triclinic SICl [P1], lattice parameters set to SeICl values | DD-RSH-CAM | theoretical lowest direct band-gap energy E_dir: 3.261 eV
Mg2CdZnSe4 [Amm2] | LDA | theoretical lowest direct band-gap energy E_dir: 1.293 eV
orthorhombic ordered GaP0.2As0.4Sb0.4 [Imm2] | M06 | theoretical lowest direct band-gap energy E_dir: 1.307 eV
rhombohedral calcium thioaluminate [R-3m] | r²SCAN+rVV10 | theoretical lowest direct band-gap energy E_dir: 2.257 eV; vs experiment: CaAl2S4 (Fddd): band gap = 4.83 eV (single crystal, 13 K, optical absorption)